DFT results

Compound	Symmetry	System	Functional	Result	measured
tetragonal CaFeIrGe₂	I4̄m2	biaxially strained by -0.75% in the (100) plane	r2SCAN	lattice parameter c 10.63 angstrom; density 8.260 g/cc; nearest-neighbor distance averaged over all atoms 2.583 angstrom; shortest Fe nearest-neighbour distance 2.445 angstrom; longest center-to-vertex distance in the Fe coordination polyhedron 2.459 angstrom; out-of-plane strain ε_⊥ for the (100) orientation 0.666 %	-
hexagonal Zr₄ZnC₂Bi	P6̄m2	biaxially strained by -1% in the (101̄0) plane	r2SCAN	lattice parameter c 14.24 angstrom; density 7.777 g/cc; nearest-neighbor distance averaged over all atoms 2.487 angstrom; shortest Bi nearest-neighbour distance 3.116 angstrom; longest center-to-vertex distance in the Bi coordination polyhedron 3.404 angstrom; out-of-plane strain ε_⊥ for the (101̄0) orientation 0.771 %	-
chalcopyrite CuAlSe2	I-42d	+3% biaxial strain in the (100) plane	HSE06	lattice parameter c 11.37 angstrom; density 4.608 g/cc; nearest-neighbor distance averaged over all atoms 2.429 angstrom; shortest Al nearest-neighbour distance 2.415 angstrom; longest center-to-vertex distance in the Al coordination polyhedron 2.419 angstrom; out-of-plane strain ε_⊥ for the (100) orientation -3.497 %	unstrained CuAlSe2 (I-42d): a = 5.602, c = 10.944 Å; unstrained CuAlSe2 (chalcopyrite, I-42d): density 4.7 g/cm³
Hg2Mg5S4Se3	R3m	+1.5% biaxial strain in the (11-20) plane	HSE06	lattice parameter c 71.88 angstrom; density 4.131 g/cc; nearest-neighbor distance averaged over all atoms 2.526 angstrom; shortest S nearest-neighbour distance 2.464 angstrom; longest center-to-vertex distance in the S coordination polyhedron 2.584 angstrom; out-of-plane strain ε_⊥ for the (112̄0) orientation -1.459 %	-